| compound | space group | case | functional | remark | result | lab value |
|---|---|---|---|---|---|---|
| VMo$_{3}$Te$_{2}$S$_{6}$ | Pm | +0.8% strain applied along the [100] axis | rev-vdW-DF2 | - | electronic density of states near the Fermi level (within about 0.4 eV) 0.404 states/eV per atom | - |
| CoFe$_{2}$O$_{4}$ | Fd-3m | under biaxial strain of -3% in the (001) plane, other dimensions fixed | PBE | - | electronic density of states near the Fermi level (within about 0.4 eV) 0.729 states/eV per atom; near-E$_{F}$ spin polarization -92.53 %; maximum local spin moment 2.201 Bohr magnetons | - |
| Li2Au3Cl6 | C2/m | at 3 GPa | revTPSS | doubtful | electronic density of states near the Fermi level (within about 0.4 eV) 0.338 states/eV per atom | - |
| VTaC2 | P-6 | at 15 GPa | PBEsol | doubtful: the average over energy may be far from the value at the Fermi level itself, and can even change the other way | electronic density of states near the Fermi level (within about 0.4 eV) 0.446 states/eV per atom | - |
| Zr2TiSnTe8 | P2/m | +3% uniaxial strain along [100] | PBE+D3(BJ) | - | electronic density of states near the Fermi level (within about 0.4 eV) 0.426 states/eV per atom; strain energy 2.654 meV/atom; uniaxial normal stress (compression negative) 1.156 GPa | - |
| Au$_{3}$Cu$_{3}$Sn$_{5}$Sb | P3m1 | - | LAK | - | electronic density of states near the Fermi level (within about 0.4 eV) 0.341 states/eV per atom | - |
| TaCo3 | R-3m | at 5 GPa | r2SCAN | - | electronic density of states near the Fermi level (within about 0.4 eV) 0.845 states/eV per atom | - |
| TiTaWCo$_{9}$ | P3m1 | - | LDA | - | electronic density of states near the Fermi level (within about 0.4 eV) 1.104 states/eV per atom | - |
| Ta$_{2}$WMoSe$_{8}$ | P3m1 | - | LDA | - | electronic density of states near the Fermi level (within about 0.4 eV) 0.360 states/eV per atom | - |
| PdCrO$_{2}$ | C2/m | +3% strain applied along the [010] axis | revPBE | - | electronic density of states near the Fermi level (within about 0.4 eV) 0.247 states/eV per atom; maximum local spin moment 2.581 Bohr magnetons | unstrained PdCrO2 (delafossite, R-3m): ordered moment 2.2 μB (single crystal, for Cr, 2 K, single-crystal neutron diffraction) |
| TaVN$_{2}$ | P-6 | -0.75% strain applied along the [0001] axis | PBE | doubtful | electronic density of states near the Fermi level (within about 0.4 eV) 0.252 states/eV per atom | - |
| CoPtNi2Si4 | Pm | -1% biaxial strain in the (010) plane | PBE | - | electronic density of states near the Fermi level (within about 0.4 eV) 0.291 states/eV per atom; strain energy 1.315 meV/atom; mean in-plane stress σ$_{∥}$ (positive = tensile) -1.611 GPa | - |
| WTiMo₂Te₈ | Pmm2 | +0.75% uniaxial deformation along [100] | r2SCAN | - | electronic density of states near the Fermi level (within about 0.4 eV) 0.380 states/eV per atom | - |
| LiGaTaP$_{3}$ | Ama2 | in the LiAlTaP$_{3}$ lattice | PBEsol | - | electronic density of states near the Fermi level (within about 0.4 eV) 0.340 states/eV per atom | - |
| La$_{2}$Pd$_{4}$Ga$_{3}$Al$_{3}$ | P6/mmm | under biaxial strain of +2% in the (10-10) plane, other dimensions fixed | PBEsol | - | electronic density of states near the Fermi level (within about 0.4 eV) 0.442 states/eV per atom; strain energy 11.41 meV/atom; mean in-plane stress σ$_{∥}$ (positive = tensile) 4.923 GPa | - |
| Ni$_{2}$ZnGa | Pmm2 | +1.5% [001] uniaxial strain, lateral dimensions fixed | PBE | - | electronic density of states near the Fermi level (within about 0.4 eV) 0.523 states/eV per atom; strain energy 1.082 meV/atom; uniaxial normal stress (compression negative) 2.311 GPa | - |
| La$_{2}$YTi$_{3}$O$_{9}$ | P-3m1 | - | revPBE | - | electronic density of states near the Fermi level (within about 0.4 eV) 0.419 states/eV per atom | - |
| TaNbN$_{2}$ | P-6 | -2.4% (0001) biaxial strain | PBE | - | electronic density of states near the Fermi level (within about 0.4 eV) 0.124 states/eV per atom | - |
| In$_{6}$GaSb$_{7}$ | R3m | -0.8% (0001) biaxial strain | revPBE | doubtful | electronic density of states near the Fermi level (within about 0.4 eV) 0.039 states/eV per atom | - |
| RuPtCu₂Al₈ | C2 | (001)-plane biaxial strain: -0.5% | PBEsol | - | electronic density of states near the Fermi level (within about 0.4 eV) 0.450 states/eV per atom | - |
| CuInSnO$_{4}$ | Pmc2$_{1}$ | at p = 7.5 GPa | PBEsol | - | electronic density of states near the Fermi level (within about 0.4 eV) 0.181 states/eV per atom | - |
| HfTaV$_{4}$ | R-3m | under biaxial strain of -4.5% in the (11-20) plane, other dimensions fixed | PBE | doubtful | electronic density of states near the Fermi level (within about 0.4 eV) 1.295 states/eV per atom | - |
| In$_{3}$Ag$_{5}$O$_{4}$ | C2/m | - | PBE+U | - | electronic density of states near the Fermi level (within about 0.4 eV) 0.225 states/eV per atom | - |
| Sr$_{2}$PdAu$_{3}$Ge$_{4}$ | I2$_{1}$2$_{1}$2$_{1}$ | - | optB88-vdW | - | electronic density of states near the Fermi level (within about 0.4 eV) 0.400 states/eV per atom | - |